neodymium oxide (Nd₂O₃) in P3̄m1, No. 164, (0001) plane strained biaxially by +0.5% by PBEsol -> largest spin moment on one atom 2.827 μB, energy relative to the unstrained cell 0.485 meV/atom, mean in-plane stress, positive in tension 1.256 GPa; vs lab value: unstrained Nd2O3 (trigonal A-type, P-3m1): ordered moment 1.87 μB (ceramic, for Nd, 0.28 K, neutron powder diffraction)
Ga3 In1 Se4 in Cm, No. 8, (100) plane strained biaxially by +1.6%, remaining dimensions unchanged by GLLB-SC -> calculated smallest direct gap 1.081 eV
Ge1 Pt8 Si7 in Pm, No. 6, (010) plane strained biaxially by -2.25% by rev-vdW-DF2 -> density of states within about 0.4 eV of the Fermi level 0.243 states/eV per atom
Se1 Sn1 Te1, ultrathin sheet by r2SCAN (remark: doubtful) -> work function 5.14 eV